First-principles data

Al5P2AsSb2 in Imm2 by DFT-PBEsol (remark: without LO-TO splitting) → highest zone-center phonon 413 cm-1
DyInCu3Au in R3m by DFT-PBEsol → density 11.31 g/cm³, mean distance to the nearest neighbour 2.707 Å, lattice constant a 5.120 Å, lattice constant c 12.91 Å, mean distance from the In site to its 16 nearest neighbours 3.065 Å
AgHF2 in P6_3/mmc by hybrid DFT (HSE06) → volume 14.7 Å³/atom
CoPt2Ni9 in P-3m1 by hybrid DFT (HSE06) → density of states within about 0.4 eV of the Fermi level 0.298 states/eV per atom, spin polarisation near the Fermi level -38.66 %, largest spin moment on one atom 2.091 μB
SrLaZn2Si2 in P-3m1, +1.5% biaxial strain in the (0001) plane by BLYP → density of states within about 0.2 eV of the Fermi level 0.405 states/eV per atom, energy relative to the unstrained cell 4.741 meV/atom, mean in-plane stress, positive in tension 1.977 GPa
CrPt3 in I4/mmm by DFT-PBEsol → density of states within about 0.2 eV of the Fermi level 1.222 states/eV per atom, spin polarisation near the Fermi level 49.49 %, largest spin moment on one atom 2.424 μB [measured: CrPt3 (Pm-3m): ordered moment = 2.88 μB (for Cr, polarized neutron diffraction)]
C7H7BrN2S in P-1 by r2SCAN+D3(BJ) → volume 11.6 Å³/atom [measured: volume = 11.90 Å³/atom (100 K, diffraction)]
MnOs4Co2Pd in I4/mmm by hybrid DFT (HSE06) (remark: doubtful: the cell isn't fully relaxed) → formation energy 0.41 eV/atom
Pb3CdS4 in P4/mmm by DFT (LDA) → formation energy -0.66 eV/atom
Nb5Te2 in I4/mmm, biaxially strained by -2% in the (001) plane by PBEsol+DMFT → largest lasting moment of a d shell in the paramagnet 0.114 μB, largest instantaneous moment of a d shell 1.748 μB, mass enhancement of the quasiparticles 1.103
LuFeNSe in P4/mmm by DFT (r2SCAN) (remark: not the ground state; doubtful: the run may have ended in a false, metastable or unconverged electronic or spin state) → density of states within about 0.2 eV of the Fermi level 0.704 states/eV per atom, mean Fermi velocity 2.457 10⁵ m/s, spin polarisation near the Fermi level -76.81 %
Al4GeSb2Se in I-42m by DFT-PBEsol → calculated smallest direct gap 0.666 eV
Sc2CoAlGe in C2/m by DFT (r2SCAN) → calculated band gap 0.00 eV
BaGd2Te3 in C2/m by DFT (r2SCAN) → volume 34.0 Å³/atom
CsLaCdSe3 in Cmcm by DFT-PBEsol → hole mass (harmonic mean over directions) 0.604 m_e
He in P6_3/mmc by rev-vdW-DF2 → calculated smallest direct gap 18.02 eV
NiAuAg4 in P4/mmm by PET-OMat-S (machine-learned potential) → elastic constant C44 22.97 GPa, Poisson's ratio (Hill average) 0.452
RbCuF6 in R-3 by MS1 (remark: doubtful) → electron effective mass 5.10 m_e
AgZnIn2 in R-3m, biaxially strained by -1.2% in the (0001) plane by DFT (r2SCAN) → density of states within about 0.2 eV of the Fermi level 0.306 states/eV per atom, mean Fermi velocity 9.777 10⁵ m/s, energy relative to the unstrained cell 1.340 meV/atom, mean in-plane stress, positive in tension -1.033 GPa
Ba5Mg in Cmmm by hybrid DFT (HSE06) → lowest optical phonon at the zone centre (negative if imaginary) 21.93 cm⁻¹
NaMgSb in P4/nmm, -1% strain applied along the [110] axis by LAK → hole mass (harmonic mean over directions) 0.330 m_e, uniaxial stress, positive in tension -0.315 GPa
Mo4Fe in I4/m by MACE-MPA-0 (machine-learned potential) (remark: without LO-TO splitting) → highest zone-center phonon 224 cm-1
MnCo2Ge in Fm-3m by PBEsol+SOC → density of states within about 0.2 eV of the Fermi level 0.316 states/eV per atom, largest spin moment on one atom 3.013 μB, largest orbital moment on one atom, in size 0.028 μB [measured: ordered moment = 3.6 μB (L21, for Mn)]
BaIr2Tl5 in Immm by DFT (r2SCAN) → lattice constant a 4.518 Å, lattice constant b 7.925 Å, lattice constant c 11.73 Å, density 12.21 g/cm³, mean distance to the nearest neighbour 2.808 Å, shortest distance from Ir to its first shell of neighbours 2.613 Å
Hf5Fe in C2/m, +0.5% uniaxial strain along [001] by DFT (r2SCAN) → density of states within about 0.2 eV of the Fermi level 0.969 states/eV per atom
EuGe2-type BaSi2 by hybrid DFT (HSE06) → density of states within about 0.2 eV of the Fermi level 0.208 states/eV per atom, mean Fermi velocity 6.745 10⁵ m/s
NaBaAgSnS4 in I-4 by DFT-PBEsol → bulk modulus 40 GPa
InAuAs2 in C2/m by DFT (r2SCAN) → volume 22.4 Å³/atom
Ni3Au4 in I4/mmm, -2.4% strain applied along the [100] axis by DFT-PBEsol → lattice constant c 25.15 Å, density 16.17 g/cm³, mean distance to the nearest neighbour 2.564 Å, shortest distance from Au to its first shell of neighbours 2.634 Å, longest distance from Au to its first shell of neighbours 3.061 Å, mean transverse strain 1.165 %
NiOF3 in C2/m, -0.8% strain applied along the [010] axis by hybrid DFT (HSE06) (remark: doubtful: the run may have ended in a false, metastable or unconverged electronic or spin state) → largest spin moment on one atom 1.174 μB
In in Fm-3m by r2SCAN+D3(BJ) → volume 25.6 Å³/atom [measured: In (I4/mmm): volume = 25.49 Å³/atom (diffraction)]
Na2ScTiO4 in P2/m, +1.6% biaxial strain in the (001) plane by TASK → largest spin moment on one atom 0.912 μB